DFT results

Th2SbO3 (I4/mmm) by DFT (r2SCAN) => mean atomic volume 19.1 A^3/atom
TlSc(SO4)2 (P-3m1) by r2SCAN+rVV10 => mean atomic volume 15.4 A^3/atom
Li6CoCrO4F4 (P2/m) by r2SCAN+U => mean atomic volume 8.2 A^3/atom
LuGaF6 (R-3) by DFT (r2SCAN) => mean atomic volume 14.5 A^3/atom
Cs3Sc3Zr2S10 (Cm) by r2SCAN+rVV10 => mean atomic volume 27.7 A^3/atom
AuSbTe (P3m1) by r2SCAN+D4 => mean atomic volume 25.3 A^3/atom
W2O2BrCl3 (Cm) by r2SCAN+rVV10 => mean atomic volume 19.5 A^3/atom
NaMgPO4 (P21) by r2SCAN+rVV10 => mean atomic volume 12.9 A^3/atom; vs expt.: NaMgPO4 (P212121): volume = 10.93 Å³/atom (293 K, diffraction)
Nb4NiP (P4/mcc) by DFT (r2SCAN) => mean atomic volume 15.6 A^3/atom
CsLuZnTe3 (Cmcm) by r2SCAN+rVV10 => mean atomic volume 34.7 A^3/atom
NaSrAlH6 (P3m1) by DFT (r2SCAN) => mean atomic volume 10.7 A^3/atom
SrRuN (P42/mmc) by r2SCAN+rVV10 => mean atomic volume 18.2 A^3/atom
SrSeS (Ima2) by HSE06+D3 => mean atomic volume 24.5 A^3/atom
GeS (R3m) by DFT (r2SCAN) => mean atomic volume 26.1 A^3/atom; vs expt.: GeS (Pnma): volume = 20.54 Å³/atom (diffraction)
PdTa2S6 (C2/m) by r2SCAN+rVV10 => mean atomic volume 19.5 A^3/atom; vs expt.: volume = 19.25 Å³/atom (diffraction)
PtCd3 (P4/mmm) by DFT (r2SCAN) => mean atomic volume 18.5 A^3/atom
NaH (Fm-3m) by r2SCAN+rVV10 => mean atomic volume 13.6 A^3/atom; vs expt.: volume = 14.53 Å³/atom (diffraction)
Cs2SBr4 (P4/mmm) by r2SCAN+rVV10 => mean atomic volume 40.6 A^3/atom
Ru2CuSb (Fm-3m) by r2SCAN+rVV10 => mean atomic volume 14.3 A^3/atom
KGeI3 (Pnma) by r2SCAN+rVV10 => mean atomic volume 36.6 A^3/atom
Cs3Lu3Hf2S10 (Cm) by r2SCAN+rVV10 => mean atomic volume 28.8 A^3/atom
GaSbO3 (R3m) by r2SCAN+rVV10 => mean atomic volume 12.4 A^3/atom
MgHfH4 (P4/mmm) by rev-vdW-DF2 => mean atomic volume 8.6 A^3/atom
ScGeS3 (R-3) by rev-vdW-DF2 => mean atomic volume 21.7 A^3/atom
Pt2Ga3 (P-3m1) by optB86b-vdW => mean atomic volume 16.7 A^3/atom; vs expt.: volume = 15.95 Å³/atom (diffraction)
TlBa2TeO6 (I4/m) by DFT (r2SCAN) => mean atomic volume 15.7 A^3/atom
PaFeSb (F-43m) by DFT (r2SCAN) => mean atomic volume 21.3 A^3/atom
HfCl4 (P2/c) by r2SCAN+rVV10 => mean atomic volume 26.8 A^3/atom; vs expt.: volume = 27.35 Å³/atom (diffraction)
KNaTe (Pnma) by r2SCAN+rVV10 => mean atomic volume 33.2 A^3/atom; vs expt.: volume = 33.78 Å³/atom (diffraction)
Li15Ge4 (I-43d) by DFT (r2SCAN) => mean atomic volume 16.0 A^3/atom
Ge2C (P42/ncm) by DFT (r2SCAN) => mean atomic volume 15.8 A^3/atom
FeF2 (Pbca) by r2SCAN+U => mean atomic volume 11.1 A^3/atom; vs expt.: FeF2 (P42/mnm): volume = 12.16 Å³/atom (diffraction)